Crystal & Space group & System & Method & Remark & Result & measured \\
\hline
cubic perovskite TiSrO$_{3}$ & - & - & GW (G₀W₀@PBE) & - & theoretical lowest direct bandgap 3.680 eV & smallest direct gap 3.75 eV (cubic perovskite) \\
SnSiO4 & C2221 & - & B3LYP & - & theoretical band gap E$_{g}$ 4.94 eV & - \\
SnGePb$_{6}$ & P-42m & +0.75% biaxial strain parallel to (001) & PET-MAD-S 1.6 (machine-learned potential) & - & ΔE vs. the undeformed cell 0.558 meV/atom; mean biaxial stress (tension positive) 0.312 GPa & - \\
CuSnO$_{2}$ & - & sheet, uniaxial ΔL/L$_{0}$ = +3% along the in-plane direction orthogonal to a shortest lattice vector & DFT-PBE & - & work function Φ 5.19 eV & - \\
Sn$_{2}$ZnCaO$_{6}$ & R3 & - & SevenNet-l3i5 (machine-learned potential) & - & heat of formation -1.88 eV/atom & - \\
NiSi2 & Fm-3m & - & PET-MAD-S 1.6 (machine-learned potential) & - & mean atomic volume 12.9 Å³/atom & volume 13.17 Å³/atom (diffraction) \\
AlGa$_{5}$P$_{6}$ & Cm & +3% biaxial strain parallel to (001) & HSE06@PBE & - & theoretical band gap E$_{g}$ 1.77 eV & - \\
TlCd & Pmma & on the lattice of MgCd & DFT-PBE & - & electronic DOS in a window of about ±0.4 eV centered on the Fermi energy 0.347 states/eV per atom & - \\
Cu3Au-type Ni$_{3}$Pt & - & - & TPSS & - & electronic DOS in a window of about ±0.2 eV centered on the Fermi energy 1.476 states/eV per atom; average v$_{F}$ 2.658 10⁵ m/s; spin polarization P close to the Fermi level -66.78 %; highest spin moment of any atom 0.731 Bohr magnetons & - \\
HfW$_{3}$S$_{8}$ & P-6m2 & - & PBE+D3(BJ) & - & electronic DOS in a window of about ±0.4 eV centered on the Fermi energy 0.104 states/eV per atom & - \\
delafossite PdCoO2 & R-3m & - & DFT-PBE & doubtful & electronic DOS in a window of about ±0.2 eV centered on the Fermi energy 0.206 states/eV per atom & - \\
SrHCl & P4/nmm & - & DFT-PBE & - & static ε$_{r}$ 9.8 & - \\
NiNa$_{2}$F$_{6}$ & Fm-3m & - & PET-OMat-S (machine-learned potential) & - & frequency of the lowest Γ-point optical mode (negative values denote imaginary frequencies) -102.8 cm^-1 & - \\
Cd2Zn2S3Se & P3m1 & - & r²SCAN+rVV10 & - & hole conductivity effective mass (directional harmonic mean) 0.455 m_0 & - \\
Bi$_{4}$MnHfCa$_{2}$ & P-4m2 & - & DFT-PBEsol & - & heat of formation -0.35 eV/atom & - \\
CsLiBr$_{2}$ & P4/mmm & - & HSE06@PBE & - & theoretical lowest direct bandgap 4.118 eV & - \\
PbHfBa$_{2}$O$_{6}$ & P4/mmm & -1.2% [001] uniaxial strain & DFT-PBEsol & - & theoretical lowest direct bandgap 0.756 eV & - \\
Ta$_{2}$Si & I4/mcm & - & DFT-PBE & - & mean atomic volume 16.2 Å³/atom & - \\
W7CrN8 & P3m1 & - & DFT-PBEsol & - & mean atomic volume 9.8 Å³/atom & - \\
Mg3ZnO4 & Cmmm & -1.6% uniaxial strain along [010] & DFT-PBEsol & without LO-TO splitting & top zone-centre optical mode 557 cm^-1 & - \\
AlScLa$_{2}$O$_{6}$ & P4/mmm & - & DFT-PBEsol & - & heat of formation -3.38 eV/atom & - \\
Fe2Co2Pd3Ni & P2/m & - & EAM (force field) & - & frequency of the lowest Γ-point optical mode (negative values denote imaginary frequencies) 47.07 cm^-1 & - \\
TiCrN & Cmmm & - & DFT (r2SCAN) & - & electronic DOS in a window of about ±0.2 eV centered on the Fermi energy 0.842 states/eV per atom & - \\
vacancy-ordered double perovskite Cs2TeCl6 & Fm-3m & -1.5% uniaxial strain along [110], other dimensions held & DFT-PBEsol & - & static ε$_{r}$ 7.4 & - \\
Ga$_{2}$CaGeO$_{6}$ & R-3 & pressure: 3 GPa & DFT (r2SCAN) & doubtful & hole conductivity effective mass (directional harmonic mean) 1.626 m_0 & - \\
NbWAsP3 & Cm & at 16 GPa & DFT-PBEsol & - & electronic DOS in a window of about ±0.2 eV centered on the Fermi energy 0.349 states/eV per atom & - \\
Ta3V3B8 & Cm & -2.4% biaxial strain in the (001) plane & DFT (r2SCAN) & - & longest Ta bond length in the first coordination shell 2.450 Å; lattice strain Δd/d$_{0}$ of the (001) planes 1.631 % & - \\
CrS$_{2}$ & Fd-3m & +1.5% biaxial strain parallel to (001) & DFT-PBEsol & - & electronic DOS in a window of about ±0.4 eV centered on the Fermi energy 0.680 states/eV per atom; spin polarization P close to the Fermi level 77.74 %; highest spin moment of any atom 2.245 Bohr magnetons; ΔE vs. the undeformed cell 1.781 meV/atom; mean biaxial stress (tension positive) 1.135 GPa & - \\
antiperovskite Ca3SnO & Pm-3m & - & DFT-PBEsol & without LO-TO splitting & top zone-centre optical mode 297 cm^-1 & - \\
Mo$_{2}$Nb$_{3}$ZrN$_{6}$ & P3m1 & - & DFT-PBEsol & - & electronic DOS in a window of about ±0.4 eV centered on the Fermi energy 0.374 states/eV per atom & - \\
In$_{2}$Si$_{2}$O$_{7}$ & C2/m & +3% biaxial strain parallel to (100) & DFT (r2SCAN) & - & theoretical band gap E$_{g}$ 3.51 eV & - \\
Cu2CdTiTe4 & I-42m & +0.5% uniaxial strain along [110] & DFT-PBE & - & average transverse strain -0.177 % & - \\